Simulation summary

Within SevenNet-l3i5+D3(BJ) (machine-learned potential), GeSn2SiO8 (space group P2/m) is found to have a Hill-averaged shear modulus GH of 112.0 GPa, a VRH Young's modulus of 286.5 GPa, a highest zone-center phonon frequency of the computed cell of 816.6 cm-1 and an energy of mixing ΔE_mix (reference states: GeSi3O8 and GeSn3O8, both in space group P2/m) of 67.56 meV/atom.
Cd3HgZnTe5 (space group Cm) was studied in PET-OMAD-S+D3(BJ) (machine-learned potential), where its Hill-averaged shear modulus GH equals 13.73 GPa and its VRH Young's modulus equals 37.51 GPa.
Al6SbAs4P (space group Cm) was studied in GFN1-xTB (tight binding), where its Hill-averaged shear modulus GH equals 27.76 GPa, its VRH Young's modulus equals 73.43 GPa, its highest zone-center phonon frequency of the computed cell equals 409.3 cm-1, its Poisson's ratio from the Hill-averaged bulk and shear moduli equals 0.323, its Vickers hardness (empirical model) equals 4.192 GPa and its longitudinal wave speed cL in a polycrystal equals 5.247 km s⁻¹.
Within SevenNet-l3i5 (machine-learned potential), ZnCdIn4O8 (space group F-43m) is found to have a Hill-averaged shear modulus GH of 49.79 GPa, a VRH Young's modulus of 133.3 GPa, a highest zone-center phonon frequency of the computed cell of 591.2 cm-1, an energy of mixing ΔE_mix (reference states: CdIn2O4 and ZnIn2O4, both in space group Fd-3m) of 8.273 meV/atom, a Poisson's ratio from the Hill-averaged bulk and shear moduli of 0.338 and a longitudinal wave speed cL in a polycrystal of 5.586 km s⁻¹.
Within r2SCAN, SnSi (space group F-43m) is found to have a Hill-averaged shear modulus GH of 41.77 GPa, a VRH Young's modulus of 103.0 GPa, a mixing enthalpy (reference states: Si and Sn, both in space group Fd-3m) of 161.1 meV/atom, a Poisson's ratio from the Hill-averaged bulk and shear moduli of 0.233, a longitudinal wave speed cL in a polycrystal of 5.193 km s⁻¹ and a transverse sound velocity vt of the polycrystalline aggregate of 3.063 km s⁻¹.
Hf2GeSiO8 (space group C2/m) was studied in MACE-MPA-0 (machine-learned potential), where its Hill-averaged shear modulus GH equals 115.7 GPa, its VRH Young's modulus equals 293.8 GPa, its highest zone-center phonon frequency of the computed cell equals 801.8 cm-1, its Poisson's ratio from the Hill-averaged bulk and shear moduli equals 0.270, its longitudinal wave speed cL in a polycrystal equals 6.951 km s⁻¹ and its transverse sound velocity vt of the polycrystalline aggregate equals 3.903 km s⁻¹.
In4AlGa3As4Sb4 (space group R3m) was studied in PET-MAD-S 1.6 (machine-learned potential), where its Hill-averaged shear modulus GH equals 27.22 GPa, its VRH Young's modulus equals 69.46 GPa, its second-order elastic constant C11 equals 93.31 GPa, its second-order elastic constant C12 equals 34.02 GPa, its second-order elastic constant C13 equals 27.24 GPa and its second-order elastic constant C33 equals 101.5 GPa.
Ta2NbC3 (space group Immm) was studied in PET-OMat-S (machine-learned potential), where its Hill-averaged shear modulus GH equals 173.8 GPa and its VRH Young's modulus equals 438.6 GPa.
Si5C3 (space group P-43m) was studied in LDA, where its Hill-averaged shear modulus GH equals 128.6 GPa, its VRH Young's modulus equals 308.9 GPa, its second-order elastic constant C11 equals 299.8 GPa, its second-order elastic constant C12 equals 108.6 GPa, its second-order elastic constant C44 equals 156.8 GPa and its Poisson's ratio from the Hill-averaged bulk and shear moduli equals 0.201.
Within Stillinger-Weber (force field), ZnTe is found to have a Hill-averaged shear modulus GH of 19.98 GPa, a VRH Young's modulus of 53.04 GPa, a second-order elastic constant C11 of 72.98 GPa, a second-order elastic constant C12 of 40.18 GPa, a second-order elastic constant C44 of 22.81 GPa and a Poisson's ratio from the Hill-averaged bulk and shear moduli of 0.327. Measurements on ZnTe (F-43m) find a shear modulus of 23.4 GPa, a Young's modulus of 61.3 GPa (bulk sample, nanoindentation), a C11 of 71.5 GPa (cubic, single crystal, 298 K), a C12 of 40.7 GPa (cubic), a C44 of 31.2 GPa (300 K) and a Poisson's ratio of 0.3.
TlGaTe2 (space group I4/mcm) was studied in PET-OMat-S (machine-learned potential), where its Hill-averaged shear modulus GH equals 10.93 GPa, its VRH Young's modulus equals 27.65 GPa, its second-order elastic constant C11 equals 29.81 GPa, its second-order elastic constant C12 equals 13.18 GPa, its second-order elastic constant C13 equals 10.37 GPa and its second-order elastic constant C33 equals 52.90 GPa.
Cd2HgSeTe2 (space group P3m1) was studied in PET-OMat-S+D3(BJ) (machine-learned potential), where its Hill-averaged shear modulus GH equals 11.75 GPa, its VRH Young's modulus equals 32.19 GPa, its second-order elastic constant C11 equals 61.48 GPa, its second-order elastic constant C12 equals 33.02 GPa, its second-order elastic constant C13 equals 28.76 GPa and its second-order elastic constant C33 equals 67.45 GPa.